pyrochlore AgTaO3 was studied in PET-MAD-S 1.6+D3(BJ) (machine-learned potential), where its volume equals 14.0 Å³ per atom. Experimentally, AgTaO3 (R3c) has a volume of 12.10 Å³/atom (diffraction).
Within LDA, half-Heusler CoMnSb is found to have a volume of 15.1 Å³ per atom.
Within PBE, monoclinic Ti2SiGe (#10) is found to have a volume of 15.6 Å³ per atom.
Within PBEsol, hexagonal NbN (#186) (P = 6 GPa) is found to have a volume of 12.5 Å³ per atom. In the lab, NbN (Fm-3m) at ambient pressure shows a volume of 10.52 Å³/atom (diffraction).